Computed values

GaAl4BN6 (space group P3m1); MACE-MPA-0 (machine-learned potential); volume: 10 Å³/atom
SnRuPb2O6 (space group P4/mmm); DFT (PBEsol); volume: 13 Å³/atom
Au (space group Fm-3m); TPSS; volume: 17 Å³/atom; vs measured: volume 16.88 Å³/atom (293 K, diffraction)
SrPbHfTiO6 (space group Pmm2), -2.4% uniaxial strain along [100]; PET-MAD-S 1.6 (machine-learned potential); volume: 13 Å³/atom
BaPdZnAs2 (space group C2/m), +0.8% biaxial strain in the (001) plane; DFT (PBE); volume: 23 Å³/atom
low cristobalite (SiO2), at a pressure of 6 GPa; PET-OMat-S (machine-learned potential); volume: 12 Å³/atom; vs measured: SiO2 (P41212) at ambient pressure: volume 14.27 Å³/atom (diffraction)
w-BN; rVV10; volume: 6 Å³/atom; vs measured: BN (F-43m): volume 5.91 Å³/atom (diffraction)
HfZr3O8 (space group Pmm2), -0.8% uniaxial strain along [010]; MACE-MPA-0 (machine-learned potential); volume: 12 Å³/atom
NbZr2N3 (space group P-6); LAK; volume: 13 Å³/atom
Ti2CaBaO6 (space group P4/mmm), -0.75% (001) biaxial strain; rigid-ion Morse (force field); volume: 12 Å³/atom
ordered MgCl1.5Br0.5 (space group P-6m2); DFT (r2SCAN); volume: 27 Å³/atom
MoSSe (space group P-3m1), -4.5% (0001) biaxial strain; PBE+D3(BJ); volume: 17 Å³/atom
ordered In0.5Ga0.5N (space group R3m); PET-MAD-S 1.6 (machine-learned potential); volume: 13 Å³/atom
Al2CuRh (space group P4/mmm), -1% (001) biaxial strain; DFT (PBE); volume: 13 Å³/atom
B2 AgMg (space group Pm-3m), +1.5% (001) biaxial strain; PET-OMAD-S (machine-learned potential); volume: 18 Å³/atom; vs measured: unstrained AgMg (Pm-3m): volume 18.00 Å³/atom (diffraction)
B2 NiBe; DFT (PBEsol); volume: 9 Å³/atom